With PBEsol, Reuss's bound at 300 K, we obtain for cubic Laves phase LuCo$_{2}$ (Fd$\bar{3}$m) a B$_{R}$ (300 K, PBEsol) of 133.9 GPa.
Experimentally, CuScO2 (R-3m) has an exciton binding of 0.38 eV (the top of a reported range from 0.3 eV). With the Bethe-Salpeter equation (on r2SCAN's bands), we obtain for 2H-CuScO$_{2}$ a S$_{1}$ exciton binding energy (BSE) of 0.333 eV, an energy of the first bright exciton relative to the lowest singlet exciton of 0.000 meV, an E(first non-dark singlet) − E(S$_{1}$) of 0.000 meV, a total oscillator strength f$_{tot}$ of the first bright exciton of 5.09 per nm³ and an oscillator strength f of the lowest-energy bright exciton, maximized over light polarization of 7.6 per nm³.